Calculated properties

cubic intermetallic Cu₂HfIn (space group Fm-3m) by r²SCAN -> ρ 10.91 g/cm3, decomposition energy (negative if stable) -9 meV per atom, cohesive energy per atom 4.35 eV per atom, density of states at the Fermi level 0.30 per eV per atom
δ-MoN (space group P63mc) by r²SCAN, from the optical spectrum -> free-carrier plasma energy 3.41 eV
triclinic Ca₃Fe₂Re₂O₁₂ (calcium iron rhenium oxide) (space group P1) by r²SCAN+U -> largest local moment 3.52 μ_B, saturation magnetization 0.00 T, lowest energy among non-FM spin configurations, referenced to FM -6 meV per magnetic atom
MnP-type PtGe (space group Pnma) by r²SCAN+rVV10 -> mean atomic volume 16.2 Å^3/atom [experiment: volume 16.14 Å³/atom (diffraction)]
monoclinic SnV₄O₁₂ (tin vanadium oxide) (space group C2) by r²SCAN+rVV10, harmonic -> lowest optical phonon frequency ω_opt(Γ) in r2SCAN (< 0 if imaginary) 69 1/cm, highest optical phonon frequency at the Gamma point calculated with r2SCAN without LO/TO splitting 1061 1/cm, r2SCAN frequency of the softest cell-doubling mode (imaginary shown as negative) 16 1/cm, largest imaginary phonon frequency (r2SCAN, given as negative, 0 if none) 0 1/cm, max. phonon freq. (r2SCAN) 1078 1/cm, ⟨ωph⟩ (r2SCAN) 415 1/cm
MoNi8 (space group I4/mmm) by r²SCAN+rVV10 -> photon-energy span of the hyperbolic band 0.00 eV, C* value in CIELAB colour space 2, lightness index L* 88, CIELAB red–green component 0.00, b* 2, minimum plasma frequency over polarization directions 3.72 eV
TiTa6Mo5 (space group P4/mmm), (106) surface by r²SCAN+rVV10 -> work function φ 4.81 eV
rhombohedral Ba₃Lu₄O₉ (barium lutetium oxide) (space group R3), temperature: 300, mass of: Ba, mass: 9.0 by Boltzmann equation in the hybrid HSE06, with Ba's mass set to 9 -> average phonon linewidth-to-frequency ratio at 300 K from the HSE06 Boltzmann transport equation with the mass of one element altered 14.07 %
orthorhombic HoNiC₂ (holmium nickel carbide) (space group Amm2) by r²SCAN -> B0 173 GPa
trigonal LuYO₂(O₂) (space group P3m1) by r²SCAN+rVV10 -> ρ 6.93 g/cm3, decomposition energy (negative if stable) 144 meV per atom, cohesive energy per atom 6.53 eV per atom
orthorhombic YGe₂ (yttrium germanide) (space group Cmmm), (170) slab by PBEsol -> surface energy γ 0.84 J/m²
chalcopyrite CuGaS₂ by DD-r²SCANH with spin-orbit coupling -> calculated band gap Eg 2.24 eV [experiment: band gap 2.4 eV]
orthorhombic Cd₃Se₂S (space group Cmc2₁) by AMSET without the carriers' screening of phonons (r²SCAN's bands fitted to HSE06's, with spin-orbit coupling) -> μn at 600 K from AMSET 123 cm²/(V s), AMSET power factor at 600 K and optimal electron doping 3.7 μW/(cm K²), AMSET thermopower at n = 10¹⁹ cm⁻³ and T = 600 K -154 μV K⁻¹, peak n-type ZT at 600 K with an assumed lattice thermal conductivity 0.19, AMSET electron mobility along the second-best axis at 600 K 119 cm²/(V s), 1/τ_POP (electrons, pure crystal, 600 K) 92.0 per ps
PdSi64 (space group P-43m), (111) surface by r²SCAN (remark: may be polar) -> surface energy γ 1.61 J/m²
rhombohedral HgP (mercury phosphide) (space group R-3m) by r²SCAN+rVV10 -> net magnetic moment μ 0.00 μ_B/atom
UIr2Ge2 (space group P4/nmm) by r²SCAN -> mean atomic volume 17.9 Å^3/atom